Simulation summary

DD-RSH-CAM predicts that a lead atom occupying a germanium lattice site (PbGe) in Ag2 Cd1 Ge1 S4 (space group No. 33) (1 out of 4) has a calculated widest gap near the Fermi level of 1.852 eV and a calculated gap between filled and empty levels of 1.852 eV. In experiments on undoped Ag2 Cd1 Ge1 S4 (orthorhombic, Pna2_1, Pna21), the band gap is 2.32 eV.

DD-RSH-CAM gives ScInN2 (space group P4mm) a calculated widest gap near the Fermi level of 1.698 eV and a calculated gap between filled and empty levels of 1.698 eV.

HISS predicts that a sheet of Mo1 S6 W1 Zr1 (remark: doubtful) has a calculated widest gap near the Fermi level of 0.943 eV.

DD-r2SCANH predicts that a neutral lithium interstitial (Li_i) in F5 Li2 Mn1 (space group No. 15) (cell size N_atoms = 32) has a calculated widest gap near the Fermi level of 5.600 eV, a calculated gap between filled and empty levels of 5.600 eV, a net spin moment of the cell of 1 μB and a largest spin moment on one atom of 4.674 μB.

DFT (LDA) gives a copper atom occupying a gallium lattice site (CuGa) in cubic GaP (1 out of 27) a calculated widest gap near the Fermi level of 1.239 eV and a calculated gap between filled and empty levels of 0.000 eV. As measured, undoped GaP (zinc blende, F-43m) has a band gap of 2.26 eV (indirect).

DD-RSH-CAM gives a sulfur atom occupying an oxygen lattice site (SO) in zircon-type ZrSiO4 (1 out of 32) a calculated widest gap near the Fermi level of 6.421 eV and a calculated gap between filled and empty levels of 6.421 eV. Experiment gives undoped ZrSiO4 (body-centred tetragonal, I41/amd) a band gap of 6.5 eV (approximate experimental value).

DSH predicts that ZnTe (space group F-43m) has a calculated widest gap near the Fermi level of 2.683 eV and a calculated gap between filled and empty levels of 2.683 eV. As measured, ZnTe (F-43m) has a band gap of 2.26 eV.

DFT-HSE06 predicts that Ba4 Cl4 Si1 (space group No. 12) has a calculated widest gap near the Fermi level of 0.811 eV and a calculated gap between filled and empty levels of 0.811 eV.